GeSiN2O (Cc) (+1% biaxial strain in the (001) plane) was studied in HSE06@PBE, where its computed minimum vertical band gap equals 5.258 eV.

In the lab, unstrained GaN (hexagonal, P63mc) shows a band gap of 3.44 eV (298 K). Within DFT-PBE, wurtzite GaN (P63mc) (+3% biaxial strain in the (0001) plane, other dimensions held) is found to have a computed minimum vertical band gap of 1.282 eV.

Experiment gives ScN (Fm-3m) a smallest direct gap of 2.1 eV (rock-salt). Within hybrid DFT (HSE06), cubic scandium nitride is found to have a computed minimum vertical band gap of 1.981 eV.

Within HSEsol, Ge3Si5 (Pm) (uniaxially strained by -2.4% along [100], zero transverse strain) is found to have a computed minimum vertical band gap of 0.516 eV.

WMoTeSe3 (P1) (ε_[001] = +2%, uniaxial) was studied in HSE06@PBE, where its computed minimum vertical band gap equals 1.541 eV.

CsAu3S2 (P-3m1) was studied in PBE+U, where its computed minimum vertical band gap equals 2.255 eV.

Within rev-vdW-DF2, Sc2Ge2Te5 (P-3m1) (ε_[1-100] = -0.5%, uniaxial) is found to have a computed minimum vertical band gap of 0.772 eV.

Within HSE06@PBE, rutile-type calcium bromide (P42/mnm) (ε_[110] = -2%, uniaxial) is found to have a computed minimum vertical band gap of 5.868 eV.

Within HSE06@PBE, BeCdNCl (P3m1) (at 5 GPa) is found to have a computed minimum vertical band gap of 1.571 eV.

Within hybrid DFT (HSE06), Pb2ZrTiO6 (I4/m) is found to have a computed minimum vertical band gap of 3.655 eV.

InGa3Se2S2 (P3m1) was studied in GW (G0W0 from PBE), where its computed minimum vertical band gap equals 1.853 eV.

Within GW (G0W0 from LDA), HfSSe (P2/m) (ε_[001] = -1%, uniaxial) is found to have a computed minimum vertical band gap of 1.173 eV.

When unstrained LaAlO3 (R-3c) is measured, the band gap is 5.6 eV (single crystal, optical measurement). cubic LaAlO3 (Pm-3m) (+1.5% biaxial strain in the (111) plane) was studied in DFT-PBEsol, where its computed minimum vertical band gap equals 3.374 eV.

Within DFT-PBE, LaYTa2O8 (C2) (-1.6% equibiaxial strain in (100)) is found to have a computed minimum vertical band gap of 4.062 eV.

Ga2AlAs2Sb (Imm2) was studied in WC, where its computed minimum vertical band gap equals 0.425 eV.

Experiment gives Ge2SSe (alloy, Pnma) a smallest direct gap of 1.38 eV (polarised absorption and photoreflectance). Within DFT (LDA), Ge2SSe (P21/m) is found to have a computed minimum vertical band gap of 1.007 eV.